Calculated properties

* CdCu3Mg2Y3 in Amm2, -2.25% equibiaxial strain in (001): HISS atomic volume 21 Å3/atom
* Cu8F6S in R-3: PET-MAD-S 1.6+D3(BJ) (machine-learned potential) (remark: doubtful: it relaxed to a cell whose proportions differ from the given one's by over 8%) atomic volume 12 Å3/atom
* Cl4Si in C2/c: DD-r2SCANH computed Eg 9.7 eV
* N4V in P-1: r2SCAN+D3(BJ) (remark: not the ground state) DOS within ~0.2 eV of EF 0.217 states/eV per atom, spin polarization ratio near the Fermi energy 3.13 %, largest atomic spin magnetic moment 1.825 Bohr magnetons
* C7H6N2 in P21, at a pressure of 1 GPa: SCAN+rVV10 computed Eg 3.5 eV
* Al2MnPt4V in P4mm: PET-OMat-S (machine-learned potential) single-crystal elastic constant C44 77.06 GPa, max. Γ phonon freq. (computed cell) 317.0 1/cm, Poisson's ratio (Voigt–Reuss–Hill average) 0.321, aggregate compressional wave velocity VP 4.606 km/s, polycrystalline shear wave velocity 2.363 km/s, ΘD (elastic) 321.7 K
* NiPd2 in C2/m, at a pressure of 16 GPa: GGA-PBEsol atomic volume 12 Å3/atom
* CrNi5 in Cmmm: PET-OMat-S (machine-learned potential) Hill-averaged shear modulus GH 97.09 GPa, modulus of elasticity (Hill average) 249.1 GPa, Poisson's ratio (Voigt–Reuss–Hill average) 0.283, aggregate compressional wave velocity VP 6.033 km/s, polycrystalline shear wave velocity 3.321 km/s, ΘD (elastic) 497.6 K
* Cs4CuO2RbSe in P4/mmm: HSE06 hybrid DFT atomic volume 36 Å3/atom
* Ag4CuCl5 in R3m, +2.4% biaxial strain in the (0001) plane: PET-MAD-S 1.6 (machine-learned potential) strain energy 2.019 meV atom⁻¹, ⟨σ∥⟩ (tension positive) 0.529 GPa
* L21 Co2MnSi, -1.6% equibiaxial strain in (001): SCAN net magnetic moment μ 1.2 μ_B/atom [experimental value: unstrained Co2MnSi (L2_1 full Heusler, Fm-3m): saturation moment per atom = 1.268 μB (4 K, neutron diffraction)]
* MoNb7 in I4/mmm: GGA-PBEsol atomic volume 17 Å3/atom